SCAN gives scandium orthoniobate in Cmmm a volume per atom of 11.8 Å3/atom.
vdW-DF2 gives WMoO₆ in Pmma (Pmma order with 33% unlike pairs) an energy measured from that of the Pmma ordering with an unlike-pair fraction of 67% of -0.733 meV per atom.
PBE predicts that Ga₃AlN₄ in P3m1 (at 5 GPa) has a volume per atom of 11.5 Å3/atom.
PBE+U predicts that Sr₄VO₆ in R3̄c has a max. atomic spin moment ms of 0.980 μB.
GFN1-xTB (tight binding) predicts that copper dichloride in P4/mmm has a density of states within about 0.2 eV of the Fermi energy of 0.483 states/eV per atom and an avg. Fermi velocity vF of 3.661 10⁵ m/s.
PET-OMat-S (machine-learned potential) predicts that CoNi3O4 in P2/m (+1.5% uniaxial strain along [100]) has a volume per atom of 9.6 Å3/atom.
MS2 gives Ti₂MoCN₂ in P3m1 a volume per atom of 9.8 Å3/atom.
PET-MAD-S 1.6+D3(BJ) (machine-learned potential) gives zinc germanium dinitride in R3m (on the lattice of ZnSiN2) (remark: without LO-TO splitting) a highest optical phonon frequency at Γ of 891 cm-1. As measured, unstrained ZnGeN2 (Pna21) has a highest zone-centre phonon of 785.9 cm⁻¹ (single crystal, polarized micro-Raman).
PBEsol+U gives RbKMnF₄ in I4mm a max. atomic spin moment ms of 4.683 μB.
LDA predicts that RhCuAl₄ in P4/mmm (at 10 GPa) has a density of states within about 0.2 eV of the Fermi energy of 0.431 states/eV per atom.
PET-OMat-S (machine-learned potential) predicts that BaSr₂Ti₂SnO₉ in P3m1 (+1% biaxial strain in the (11-20) plane) has an E_strained − E_unstrained of 2.090 meV per atom and an average in-plane normal stress (+ tensile, − compressive) of 2.441 GPa.
revPBE gives BaBe₃O₄ in P6̄2c (remark: without LO-TO splitting) a highest optical phonon frequency at Γ of 907 cm-1.